Formula	Symmetry	System	Functional	Calculated Eg [eV]	experimental value
HfSeS	P3m1, #156	2D form, layer number N = 1	HSE06@PBE	1.56	-
In4P3Sb	I-42m, #121	-	hybrid DFT (HSE06)	0.99	-
HgP4	P2_1/c, #14	(010) surface, 7.8-Å-thick slab	PBE0@PBE	1.68	-
WMoS4	Pm	sheet, 1 layer	DFT (LDA)	1.80	WMoS4 (alloy, P63/mmc): optical gap = 1.87 eV (1 layer, reflectance contrast at room temperature)
As2Te3 (arsenic telluride)	C2/m, #12	-	HSE06@PBE	0.49	band gap = 1.0 eV (monoclinic, 0 K)
NiCoSi4	C2/m, #12	(001) surface, 12.9-Å-thick slab	DFT-PBE	0.00	-
B3 zinc oxide	-	(110) surface, 11.5-Å-thick slab	HSE06@PBE	2.61	bulk ZnO (zinc blende, F-43m): band gap = 3.27 eV
3R-MoSSe	R3m	sheet, 3 layers	HSE06@PBE	0.87	MoSSe (Janus 1H monolayer, P3m1): optical gap = 1.75 eV (monolayer, 77 K, photoluminescence)
rock-salt GaN	Fm-3m	-	hybrid DFT (HSE06)	1.61	GaN (hexagonal, P63mc): band gap = 3.45 eV
SnSi3	P-4m2	-	DFT-PBE	0.00	-
Sb2SeTe2	Cm, #8	-	PBE0@PBE	0.75	Sb2SeTe2 (alloy, R-3m): band gap = 0.38 eV (4.2 K, infrared transmission)
BiBr3 (bismuth bromide)	C2/m, #12	-	HSE06@PBE	3.42	-
antifluorite lithium selenide	-	(111) surface, 6.9-Å-thick slab	DFT-PBEsol	3.18	-
RbCsO2	Pmmn, #59	-	HSE06@PBE	3.43	-
Nb2As3P	-	(010)-oriented film, slab thickness of about 8 Å, surface indexed in the ordered cell	DFT-PBEsol	0.00	-
MoPt2-type Pt2V	-	(110) surface, 8.9-Å-thick slab	DFT (r2SCAN)	0.00	-